Calculated properties

orthorhombic Pb₃SSe₂ (space group Immm) | GGA-PBE | computed band gap: 0.44 eV
cubic FeCaBaH₆ (space group F4̄3m) | HSE | computed band gap: 3.17 eV
trigonal WSSe (space group P3̄m1), uniaxial [112̄0] strain of -1.5% | RPBE | computed band gap: 0.75 eV [expt.: WSSe (P3m1): optical gap = 1.84 eV (film, 1 layer, photoluminescence band centre)]
hexagonal Mo₂Se₃Te (space group P6̄m2), P3m1 ordered phase, 15% dissimilar pairs | r2SCAN+D3(BJ) | computed band gap: 0.19 eV [expt.: Mo2Se3Te (alloy, P63/mmc): optical gap = 1.42 eV (1 layer, photoluminescence peak)]
hexagonal La₂O₃ (space group P6/mmm), P321 before optimization | GGA-PBE | computed band gap: 1.63 eV [expt.: La2O3 (P-3m1): band gap = 5.9 eV]
orthorhombic V₂Se₅ (space group Cmmm) | GGA-PBE | computed band gap: 0.00 eV
CoNi2Si6 (space group P-3m1), +0.75% biaxial strain in the (0001) plane | LDA | computed band gap: 0.00 eV
SnGeS4 (space group P2/m) | PBE+D3(BJ) | computed band gap: 0.83 eV